{"compound": "CsCl-type strontia", "measured": "SrO (rock-salt, Fm-3m): band gap 5.9 eV", "method": "r2SCAN", "computed energy band gap [eV]": 3.31}
{"compound": "cubic Mg2La", "space_group": "Fd-3m", "system": "lattice fixed to that of Mg2Y", "measured": "unstrained Mg2La (C15, Fd-3m): band gap 0 eV (a metal, no gap)", "method": "PBEsol", "computed energy band gap [eV]": 0.00}
{"compound": "orthorhombic KRbLi2I4", "space_group": "Amm2", "method": "rSCAN", "directionally averaged hole effective mass (harmonic mean) [m_e]": 1.040}
{"compound": "rhombohedral InSbO3", "space_group": "R3m", "method": "PBEsol", "computed energy band gap [eV]": 2.71}
{"compound": "triclinic In2AlGaSe4", "space_group": "P1", "system": "+1.6% (001) biaxial strain, out-of-plane dimension fixed", "method": "sX-LDA", "computed Eg (direct) [eV]": 1.179}
{"compound": "cubic MgZn3Se4", "space_group": "P-43m", "method": "PBEsol", "V/N [Å³/atom]": 23.3}
{"compound": "tetragonal TiHf2Ga", "space_group": "P4/mmm", "system": "lattice fixed to that of TiNb2Ga", "method": "PBEsol", "remark": "doubtful", "avg. Fermi velocity vF [10⁵ m/s]": 2.368}
{"compound": "VAu2", "space_group": "Immm", "method": "r2SCAN", "remark": "not the ground state; doubtful: it relaxed to a cell whose proportions differ from the given one's by over 8%", "lowest optical phonon frequency at Γ (imaginary shown as negative) [1/cm]": 111.9}
{"compound": "TiV2C", "space_group": "Cmcm", "method": "SevenNet-l3i5 (machine-learned potential)", "remark": "doubtful: it relaxed to a cell whose proportions differ from the given one's by over 8%; without LO-TO splitting", "highest Γ-point phonon frequency [1/cm]": 618}
{"compound": "triclinic ZnGaAlSO3", "space_group": "P1", "method": "PBEsol", "transverse elastic wave velocity in the polycrystal [km s⁻¹]": 3.059, "Debye temperature from elastic wave velocities [K]": 421.7}
{"compound": "cubic MgSiF6 (magnesium fluorosilicate)", "space_group": "Fm-3m", "method": "PBEsol+D3", "E_f [eV atom⁻¹]": -3.33}
{"compound": "tetragonal CsRbCl2", "space_group": "P4/mmm", "method": "SCAN+rVV10", "V/N [Å³/atom]": 31.8}
{"compound": "monoclinic Rb2Be2BrCl5", "space_group": "Cm", "method": "evGW@r²SCAN", "computed energy band gap [eV]": 8.47}
{"compound": "trigonal VTi2SiC4", "space_group": "P3m1", "system": "uniaxial strain ∥ [11-20]: -1%", "method": "PBEsol", "remark": "without LO-TO splitting", "highest Γ-point phonon frequency [1/cm]": 779}
{"compound": "monoclinic CsK2RbAu2P2", "space_group": "Pm", "system": "under biaxial strain of +1% in the (001) plane", "method": "HSE06", "remark": "without LO-TO splitting", "highest Γ-point phonon frequency [1/cm]": 303}
{"compound": "monoclinic Li2AlIrO4", "space_group": "P2/m", "method": "MACE-MPA-0 (machine-learned potential)", "V/N [Å³/atom]": 9.1}
{"compound": "Sc4Ir3", "space_group": "R-3m", "method": "LDA", "remark": "doubtful: it includes the strain energy of another functional's geometry", "E_f [eV atom⁻¹]": -0.92}
{"compound": "cubic AlRuPdIn", "space_group": "F-43m", "method": "PBEsol", "bulk modulus B [GPa]": 179}
{"compound": "tetragonal RbMgBi", "space_group": "P4/nmm", "system": "under biaxial strain of -1.5% in the (110) plane", "method": "PET-OMat-S (machine-learned potential)", "remark": "without LO-TO splitting", "highest Γ-point phonon frequency [1/cm]": 231}
{"compound": "orthorhombic InGaS2Se", "space_group": "Cmc21", "system": "uniaxial strain ∥ [010]: -1.5%", "method": "r²SCAN+D3(BJ)", "computed energy band gap [eV]": 1.90}
{"compound": "zinc silicate phase II", "system": "pressurized to 6 GPa", "measured": "Zn2SiO4 (R-3) at ambient pressure: volume 12.46 Å³/atom (diffraction)", "method": "rigid-ion Morse (force field)", "remark": "doubtful: it relaxed to a cell whose proportions differ from the given one's by over 8%", "V/N [Å³/atom]": 10.9}
{"compound": "cubic CTe2 (carbon ditelluride)", "space_group": "Pa-3", "method": "MACE-MPA-0+D3(BJ) (machine-learned potential)", "V/N [Å³/atom]": 33.9}
{"compound": "tetragonal Ca4PdZn", "space_group": "P4/mmm", "method": "r2SCAN", "V/N [Å³/atom]": 29.2}
{"compound": "Ag3AuS2", "space_group": "R32", "method": "DD-RSH-CAM", "computed energy band gap [eV]": 2.27}